{"formula": "ordered ZnS0.5Se0.5", "sg": "Pm, monoclinic", "xc": "B1WC", "calculated largest Eg near the Fermi energy [eV]": 2.472, "calculated occupied-unoccupied gap [eV]": 2.472}
{"formula": "NbAg3S4", "sg": "P-43m, cubic", "xc": "WC", "calculated largest Eg near the Fermi energy [eV]": 1.688, "calculated occupied-unoccupied gap [eV]": 1.688}
{"formula": "K4Ru2OCl10 (potassium μ-oxo-bis(pentachlororuthenate(IV)))", "sg": "I4/mmm, tetragonal", "case": "Cl-site Te (Te_Cl) (1-fold site), on 1 of 20 sublattice sites", "xc": "evGW0@r2SCAN", "calculated largest Eg near the Fermi energy [eV]": 1.964, "calculated occupied-unoccupied gap [eV]": 1.964}
{"formula": "M-YTaO4", "sg": "C2/c", "xc": "HSEsol", "calculated largest Eg near the Fermi energy [eV]": 5.659, "calculated occupied-unoccupied gap [eV]": 5.659, "observed": "optical gap = 5.0 eV (single crystal, absorption edge from Tauc plots of polarized transmittance)"}
{"formula": "Cd2Mg2SeTe3", "sg": "C2, monoclinic", "case": "neutral missing Te atom (v_Te) (site 1 of 3), 32-site supercell", "xc": "HSE", "calculated largest Eg near the Fermi energy [eV]": 2.105, "calculated occupied-unoccupied gap [eV]": 2.105}
{"formula": "wurtz-stannite CdAg2SiS4", "xc": "DD-r2SCANH", "calculated largest Eg near the Fermi energy [eV]": 2.659, "calculated occupied-unoccupied gap [eV]": 2.659, "observed": "band gap = 2.56 eV (powder, diffuse reflectance)"}
{"formula": "ZrS2Br2", "case": "2D sheet", "xc": "WC", "calculated largest Eg near the Fermi energy [eV]": 1.506, "calculated occupied-unoccupied gap [eV]": 1.506}
{"formula": "Rb3AuSn4", "sg": "Pmmn", "case": "Ni substituting for Au, 1 in 4", "xc": "HSE", "remark": "doubtful: a hybrid seldom loses a moment, so this one has probably kept a false state from its start", "calculated largest Eg near the Fermi energy [eV]": 0.690, "calculated occupied-unoccupied gap [eV]": 0.000, "total spin magnetic moment of the cell [Bohr magnetons]": 0.001, "max. atomic spin moment ms [Bohr magnetons]": 0.015}
{"formula": "Ga3AlN4", "sg": "Pmm2", "xc": "DSH", "calculated largest Eg near the Fermi energy [eV]": 4.127, "calculated occupied-unoccupied gap [eV]": 4.127, "observed": "Ga3AlN4 (alloy, P63mc): band gap = 3.95 eV (film, 106 nm, 300 K, spectroscopic ellipsometry)"}
{"formula": "CoPSe (cobalt phosphoselenide)", "sg": "Pca21, orthorhombic", "case": "P-site S (S_P), on 1 of 8 sublattice sites", "xc": "HSE", "calculated largest Eg near the Fermi energy [eV]": 1.431, "calculated occupied-unoccupied gap [eV]": 0.000}
{"formula": "CuPt2S4", "sg": "P2/m, monoclinic", "xc": "HSE", "calculated largest Eg near the Fermi energy [eV]": 0.957, "calculated occupied-unoccupied gap [eV]": 0.957}
{"formula": "TiHf2S2Se4", "sg": "P3m1, trigonal", "case": "neutral antisite S on the Se sublattice (S_Se) (site 1 of 4), 36-site supercell", "xc": "SCAN0", "calculated largest Eg near the Fermi energy [eV]": 1.521, "calculated occupied-unoccupied gap [eV]": 1.521}
{"formula": "Bi4STe5", "sg": "P1", "case": "Sn substituting for Bi (site 4 of 4), 1 in 12", "xc": "HSE06+D3(BJ)", "calculated largest Eg near the Fermi energy [eV]": 0.307, "calculated occupied-unoccupied gap [eV]": 0.000}
{"formula": "HfS3 (hafnium trisulfide)", "sg": "P21/m, monoclinic", "case": "Hf-site Nb (Nb_Hf), on 1 of 12 sublattice sites", "xc": "HSE06+D3(BJ)", "calculated largest Eg near the Fermi energy [eV]": 1.436, "calculated occupied-unoccupied gap [eV]": 0.000, "observed": "undoped HfS3 (P21/m): band gap = 1.95 eV"}
{"formula": "AgLaSrSe3", "sg": "C2/m, monoclinic", "xc": "MVS", "calculated largest Eg near the Fermi energy [eV]": 1.377, "calculated occupied-unoccupied gap [eV]": 1.377}
{"formula": "CaBa2F6", "sg": "Immm, orthorhombic", "case": "Ba-site Sr (Sr_Ba), on 1 of 8 sublattice sites", "xc": "HSE", "calculated largest Eg near the Fermi energy [eV]": 8.675, "calculated occupied-unoccupied gap [eV]": 8.675}